| compound | symmetry | case | functional | remark | result | observed |
|---|---|---|---|---|---|---|
| ZrHfO4 | P-4m2 | - | PW91 | without LO-TO splitting | highest zone-center phonon 654 cm-1 | - |
| Re3Fe3Ni2 | Amm2 | on the lattice of Re3Fe3Pt2 | PBEsol | doubtful | magnetic moment 0.61 μB/atom | - |
| TiSe (titanium monoselenide) | P6_3/mmc | - | vdW-DF-C09 | - | lowest optical phonon at the zone centre (negative if imaginary) 175.1 cm⁻¹ | - |
| HfVSe4 | Pc | - | SevenNet-l3i5 (machine-learned potential) | - | volume 22.2 Å³/atom | - |
| In2GaAsSb2 | P3m1 | - | optB88-vdW | doubtful | shear modulus (Hill average) 19.17 GPa; Young's modulus (Hill average) 49.80 GPa; elastic constant C11 68.02 GPa; elastic constant C12 32.74 GPa; elastic constant C13 22.82 GPa; elastic constant C33 78.84 GPa | - |
| TiYTa2O8 | C2 | - | PBE | - | density 7.431 g/cm³; mean distance to the nearest neighbour 1.966 Å; lattice constant a 6.832 Å; lattice constant b 10.79 Å; lattice constant c 4.994 Å; β of the conventional cell 130.5 ° | - |
| MnFe2Ni3 | P4/mmm | - | LDA | - | density of states within about 0.2 eV of the Fermi level 1.174 states/eV per atom; spin polarisation near the Fermi level -17.09 %; largest spin moment on one atom 2.130 μB | - |
| AuSrH3 | Pm-3m | - | PBEsol | - | lowest optical phonon at the zone centre (negative if imaginary) 84.40 cm⁻¹ | - |
| Al3PAs2 | Imm2 | - | BLYP | doubtful | electron effective mass 0.35 m_e | - |
| Tl2ClI | - | two-dimensional (2D) nanosheet, +1.5% biaxial strain in its plane | rSCAN | doubtful | electron affinity 2.70 eV | - |
| SrIn2P2 | P6_3/mmc | -3% uniaxial strain along [0001] | PBEsol | - | energy relative to the unstrained cell 6.673 meV/atom; uniaxial stress, positive in tension -2.735 GPa | - |
| wurtzite magnesium telluride | P6_3mc | +4.5% biaxial strain in the (10-10) plane | HSE06 | - | calculated band gap 2.73 eV | unstrained MgTe (β, wurtzite, P63mc): band gap 3.49 eV (direct) |
| BiIn3O6 | R3 | +3% uniaxial strain along [11-20] | PBE | - | lattice constant c 14.85 Å; density 7.567 g/cm³; mean distance to the nearest neighbour 2.190 Å; shortest distance from In to its first shell of neighbours 2.142 Å; longest distance from In to its first shell of neighbours 2.358 Å; mean transverse strain -1.050 % | - |
| Ge3Si | P63mc | - | GFN1-xTB (tight binding) | without LO-TO splitting | highest zone-center phonon 323 cm-1 | - |
| TaVO5 | P21/m | +1.5% biaxial strain in the (010) plane | PBEsol | - | volume 13.1 Å³/atom | unstrained TaVO5 (Pnma): volume 16.19 Å³/atom (diffraction) |
| Ni3Cu | I4/mmm | -3% uniaxial strain along [110] | PBE | - | magnetic moment 0.38 μB/atom | - |